First-principles data

Within r2SCAN, Ti6TaRe2 (space group No. 139) is found to have a mean atomic volume of 16.5 Å³ per atom.
In2Te (space group P-3m1) was studied in r2SCAN+rVV10, where its mean atomic volume equals 30.1 Å³ per atom.
Ba2Bi2O5 (space group No. 14) was studied in r2SCAN+rVV10, where its mean atomic volume equals 18.3 Å³ per atom.
Within r2SCAN, alpha-CdCrO4 is found to have a mean atomic volume of 14.3 Å³ per atom. Experimentally, CdCrO4 (Cmcm) has a volume of 14.29 Å³/atom (diffraction).
Pb27Ti2IrO33 (space group No. 1) was studied in r2SCAN+rVV10, where its mean atomic volume equals 17.9 Å³ per atom.
Within r2SCAN+rVV10, ZrSn2S4 (space group No. 55) is found to have a mean atomic volume of 26.0 Å³ per atom.
W11Al4 (space group No. 2) was studied in r2SCAN, where its mean atomic volume equals 15.6 Å³ per atom.
Within r2SCAN, NbW8 (space group No. 148) is found to have a mean atomic volume of 16.1 Å³ per atom.
Within PBEsol, YMgNi2Si2 (space group No. 164) is found to have a mean atomic volume of 15.3 Å³ per atom.
LiNbF6 (space group R-3) was studied in r2SCAN, where its mean atomic volume equals 13.4 Å³ per atom.
Ba5Ga6O14 (space group No. 36) was studied in r2SCAN, where its mean atomic volume equals 16.2 Å³ per atom.
Within r2SCAN, ScHf5N6 (space group No. 12) is found to have a mean atomic volume of 11.5 Å³ per atom.
Sb2O3 (space group No. 227) was studied in HSE06, where its mean atomic volume equals 19.0 Å³ per atom. In the lab, Sb2O3 (Fd-3m) shows a volume of 17.17 Å³/atom (diffraction).
CuAl7Ti8N16 (space group No. 2) was studied in r2SCAN, where its mean atomic volume equals 9.0 Å³ per atom.
Within r2SCAN, Ba2SiTe4 (space group P21/m) is found to have a mean atomic volume of 38.2 Å³ per atom.
Within HSE06+D3, 1T-HfS2 (space group P-3m1) is found to have a mean atomic volume of 21.2 Å³ per atom.
BiCuTe2 (space group No. 62) was studied in r2SCAN+D4, where its mean atomic volume equals 29.9 Å³ per atom.
CuBe2GaTe4 (space group No. 121) was studied in r2SCAN, where its mean atomic volume equals 24.9 Å³ per atom.
Within r2SCAN, Ga4As3P (space group P-43m) is found to have a mean atomic volume of 22.1 Å³ per atom.
Within r2SCAN+rVV10, IrTeI (space group Pmmn) is found to have a mean atomic volume of 28.6 Å³ per atom.
Hf2ZrSb (space group No. 82) was studied in r2SCAN, where its mean atomic volume equals 22.6 Å³ per atom.
Within r2SCAN, Ta6Nb (space group R-3) is found to have a mean atomic volume of 18.0 Å³ per atom.
Within r2SCAN, spinel CdCr2O4 (space group No. 227) is found to have a mean atomic volume of 11.4 Å³ per atom. Experiment gives it a volume of 11.34 Å³/atom (diffraction).
defect chalcopyrite CdGa2Te4 was studied in r2SCAN+rVV10, where its mean atomic volume equals 32.0 Å³ per atom. As measured, it has a volume of 31.32 Å³/atom (diffraction).